NiAs-type PtBi by PET-MAD-S 1.6 (machine-learned potential) => V/N 23.1 Å³/atom; vs measured: volume = 22.13 Å³/atom (diffraction)
rhombohedral Mg4Zn3O7 (R-3m), ordered R-3m structure with 43% unlike-atom pairs by MACE-MPA-0 (machine-learned potential) (remark: without LO-TO splitting) => top zone-centre optical mode 572 cm-1